formula  symmetry  functional  result  experiment
tetragonal ThOS  No. 129  HSE06, corrected for spin-orbit coupling  formation energy -3.24 eV/atom  -
KBaB5O9  P21/c  rVV10  lattice constant a 6.731 Å; lattice constant b 14.524 Å; lattice constant c 8.424 Å; cell angle β 104.76 degrees  -
rocksalt ZrN  No. 225  HSE06 hybrid DFT  volume 11.9 Å³/atom  volume = 11.99 Å³/atom (diffraction)
tetragonal CsAuCl3 perovskite  -  BLYP  lattice constant a 7.897 Å; lattice constant c 11.670 Å  a = 7.49, c = 10.87 Å (tetragonal perovskite superlattice)